{"formula": "Pb₂TiSnO₆", "sg": "P4/mmm", "case": "under an applied pressure of 5 GPa", "xc": "GGA-PBEsol", "volume [Å³/atom]": 12.5}
{"formula": "AgAlO2", "sg": "R3m", "xc": "LDA", "volume [Å³/atom]": 10.3, "observed": "AgAlO2 (P63/mmc): volume 11.09 Å³/atom (diffraction)"}
{"formula": "ScInZn₂Al₂O₈", "sg": "Pm", "case": "under an applied pressure of 3 GPa", "xc": "GGA-PBE", "volume [Å³/atom]": 11.2}
{"formula": "B33 ZrNi", "case": "under an applied pressure of 5 GPa", "xc": "PW91", "volume [Å³/atom]": 16.3, "observed": "ZrNi (Cmcm) at ambient pressure: volume 16.65 Å³/atom (diffraction)"}
{"formula": "RuPd2Co3Si3", "sg": "Amm2", "xc": "PET-OMat-S (machine-learned potential)", "volume [Å³/atom]": 12.5}
{"formula": "MnPtNi₂", "sg": "Pmm2", "case": "biaxial ε_∥ = -1.6%, (010) plane", "xc": "GGA-PBE", "volume [Å³/atom]": 12.5}
{"formula": "Ti₂PtAl₅", "sg": "P2", "xc": "EAM (force field)", "volume [Å³/atom]": 16.3}
{"formula": "BiInH6", "sg": "Fm-3m", "xc": "GGA-PBEsol", "volume [Å³/atom]": 16.0}